a Pourbaix diagram (r2SCAN+rVV10, with tabulated energies of ions and oxides) predicts that CdPbSe<sub>2</sub> (P3m1, #156) has a max. ΔG<sub>pbx</sub> (pH 13, −0.7 to 0.7 V) of 0.63 eV/atom.